First-principles data

Zr2VAl3 (Cmcm), (100) surface by r2SCAN meta-GGA → work function 4.5 eV
Hf3Al3C (Fd-3m) by r2SCAN meta-GGA → density 9.10 g/cm³, energy above competing phases 84 meV/atom, cohesive energy 5.94 eV/atom, states at Fermi level 0.66 per eV per atom
La47Ni15ZnC (Cm) by r2SCAN meta-GGA (remark: the magnetic order is undecided) → net moment 0.1 μB per atom
Ni2SnAs (Pbcm), (211)-oriented surface by r2SCAN meta-GGA → adsorption energy of whole H2 in r2SCAN -0.17 eV
LiCa6Co(SeO3)8 (I-4), element: Co by PBEsol+U+V → mean U by linear response 7.19 eV, mean V to the ligands by linear response 1.51 eV, d share of the valence-band top by PBEsol+U+V 0.00 %
ordered Ba0.75Sr2.25BiI1.5Br1.5 (C2) by HSE06 hybrid DFT → volume 44 Å³ per atom
Rb4CrSe4 (P42/nmc) by r2SCAN+rVV10 → energy of formation -1.2 eV per atom
Nb5CoGa2 (I4/mcm), (101) surface by r2SCAN meta-GGA → surface energy 2.4 J/m²
BaCdH4 (Pnma), (001)-oriented surface by r2SCAN meta-GGA → surface energy 0.3 J/m²
Ba5Pt2Ga2O5 (I4/mmm) by r2SCAN meta-GGA → bulk modulus 87 GPa
SrLaGaO4 (I4mm) by r2SCAN meta-GGA → net moment 0.0 μB per atom
Bi2Te3 (C2/m) by r2SCAN+D4 → volume 36 Å³ per atom [lab value: Bi2Te3 (R-3m): volume = 33.87 Å³/atom (diffraction)]
MgZnGaS3Cl (P2_1/m) by HSE06 hybrid DFT → energy of formation -1.2 eV per atom
Ni5Pt3 (R-3m), (10-11)-oriented surface by RPBE → adsorption energy of H by RPBE -0.44 eV, adsorption energy of OH by RPBE 0.11 eV, adsorption energy of H less that of OH by RPBE -0.55 eV
BaGeAs2 (I-42d), (100)-oriented surface by r2SCAN meta-GGA → surface energy 0.6 J/m²
Hg2SO3F4 (P2_1/c) by HSE06+D3 → calculated least direct gap 3.18 eV, calculated band gap with spin-orbit coupling 3.14 eV, density 6.32 g/cm³, energy above competing phases 23 meV/atom
NaPd4 (I4/m), (211)-oriented surface by r2SCAN meta-GGA → surface energy 1.1 J/m²
ZnBeTe2 (R3m), (01-18)-oriented surface by r2SCAN+rVV10 → surface energy 0.5 J/m²
GeO(OH)2 (P2_1) by r2SCAN+rVV10 → net moment 0.0 μB per atom
Cr2SnF8 (P-1), compare: mixture by LDA against the same mixture relaxed again → energy in LDA above the mixture of its competing phases 11 meV per atom
V3GaC (Cmcm), (010) surface by r2SCAN meta-GGA → work function 4.6 eV
Li2Rh3Sn (P-3m1), (01-12)-oriented surface by r2SCAN+rVV10 → work function 4.1 eV
Ba2Sc2(B2O5)(BO3)2 (P-1) by r2SCAN meta-GGA → density 4.11 g/cm³, energy above competing phases 7 meV/atom, cohesive energy 6.74 eV/atom
ordered ZnSn0.5Si0.5N2 (Pmn2_1) by r2SCAN+rVV10 → bulk modulus 186 GPa
Mn4GaAl5 (C2/m) by r2SCAN meta-GGA → shear modulus 68 GPa, Young's modulus 165 GPa
TlAgMgCdSe4 (P-42c) by r2SCAN meta-GGA → bulk modulus 48 GPa
GeSiB5 (C2) by DD-RSH-CAM with spin-orbit coupling → calculated excess of the least direct gap over the band gap by DD-RSH-CAM 0.67 eV
W3Ru3C (Fd-3m) by r2SCAN meta-GGA → net moment 0.0 μB per atom
Li8SrPb3Ge4S16 (I-4m2) by HSE06 with spin-orbit coupling → narrowing of HSE06's band gap by spin-orbit coupling 0.78 eV
Sr3BeIn8I32 (P1) by optB86b-vdW → volume 44 Å³ per atom
ordered In0.8Ga0.2As (I-4), (211)-oriented surface by r2SCAN+rVV10 → surface energy 0.9 J/m²
La16Au24Al7Pb (Fmm2) by r2SCAN meta-GGA → volume 24 Å³ per atom